Crystal & Symmetry & Theory & Result & experimental value \\
\hline
Ac1 Cr1 O6 Po1 & P3̄1c & r2SCAN & effective hole mass parallel to the ab plane 4.9 m_e; c-axis hole mass mh,c 9.5 m_e & - \\
Ca₂AgAu₆ intermetallic & P3̄m1 & r2SCAN & mean net atomic charge of Ca from Bader analysis 1.48 e; mean net atomic charge of Ag from Bader analysis -0.05 e; mean net atomic charge of Au from Bader analysis -0.49 e & - \\
Na7PaO6 & R3 & r2SCAN shifted to the HSE06 gap & real part of the refractive index at 589 nm with the electric field perpendicular to c 1.74; refractive index nc at 589 nm 1.73 & - \\
Ni₆IrZn₃ intermetallic & P2₁/m & r2SCAN & Ir-projected spin moment magnitude from a calculation with spin-orbit coupling 0.32 μ_B & - \\
LaAgZn₁₁ intermetallic & C2/m & r2SCAN & single-crystal elastic constant C44 76.3 GPa; single-crystal elastic constant C55 49.4 GPa; single-crystal elastic constant C66 45.8 GPa; single-crystal elastic constant C15 1.0 GPa; single-crystal elastic constant C25 -0.1 GPa; single-crystal elastic constant C35 1.8 GPa & - \\
Ba2 Cl1 O3 Tb1 & P4/nmm & r2SCAN & CBM effective mass 0.78 m_e & - \\
Al1 C1 N1 Ti3 & P3̄m1 & r2SCAN & modulus of rigidity 137 GPa; Young's modulus of elasticity 326 GPa; Poisson's ratio 0.19; mass density 4.43 g/cm³; inverse volume compressibility 177 GPa; universal elastic anisotropy (AU) 0.04 & Al1 C1 N1 Ti3 (312 MAX phase, P63/mmc): density = 4.5 g/cm³; Al1 C1 N1 Ti3 (MAX 312, P63/mmc): bulk modulus = 219 GPa (anvil cell compression); Al1 C1 N1 Ti3 (alloy, P63/mmc): shear modulus = 137 GPa (300 K, resonant ultrasound spectroscopy), Young's modulus = 330 GPa (300 K, resonant ultrasound spectroscopy), Poisson's ratio = 0.209 (300 K, resonant ultrasound spectroscopy) \\
ordered ScMg₀.₅Zn₀.₅Rh₂ & R3̄m & r2SCAN & mean net atomic charge of Sc from Bader analysis 1.58 e; mean net atomic charge of Mg from Bader analysis 1.58 e; mean net atomic charge of Rh from Bader analysis -1.25 e; mean net atomic charge of Zn from Bader analysis 0.26 e & - \\
La3Co4Sn13 & Pm-3n & r2SCAN & lanthanum 5d density of states at the Fermi energy per eV per lanthanum atom 0.35; lanthanum 4f density of states at the Fermi energy per eV per lanthanum atom 0.077; cobalt 3d density of states at the Fermi energy per eV per cobalt atom 0.45; tin 5s density of states at the Fermi energy per eV per tin atom 0.040; tin 5p density of states at the Fermi energy per eV per tin atom 0.23 & - \\
Mn₃Co intermetallic & Cmcm & r2SCAN & μ0M 1.01 T; spin polarization ratio at the Fermi level -6 % & - \\
yttrium zinc silicide (Y₄ZnSi₃) & Pmm2 & r2SCAN & d ln μ/d ln V of the magnetic moment μ -0.82; inverse volume compressibility 84.0 GPa & - \\
Sr4GaAl & P4/mmm & r2SCAN & modulus of rigidity 14.9 GPa; Young's modulus of elasticity 36.0 GPa; Poisson's ratio 0.21; mass density 3.23 g/cm³; inverse volume compressibility 20.4 GPa; universal elastic anisotropy (AU) 0.20 & - \\
eta-AuSn4 & Ccce & r2SCAN & mean atoms-in-molecules (AIM) basin volume for Au 24.6 Å3; mean atoms-in-molecules (AIM) basin volume for Sn 25.7 Å3 & - \\
barium palladium germanide (Ba₃Pd₇Ge₄) & C2/m & r2SCAN & germanium 4p occupation number per atom 3.1; occupied Ge 4p band center relative to the Fermi level -2.96 eV & - \\
cobalt gold germanide (Co₂AuGe₄) & R3̄m & r2SCAN & shortest Co–Ge bond length 2.38 angstrom; shortest Co–Au bond length 2.60 angstrom & - \\
yttrium nickel silicide (YNi₃Si₂) & P6₃/mmc & r2SCAN & reflectance at a wavelength of 450 nm 40 %; reflectance at a wavelength of 550 nm 48 %; reflectance at a wavelength of 633 nm 54 %; reflectance at a wavelength of 650 nm 56 % & - \\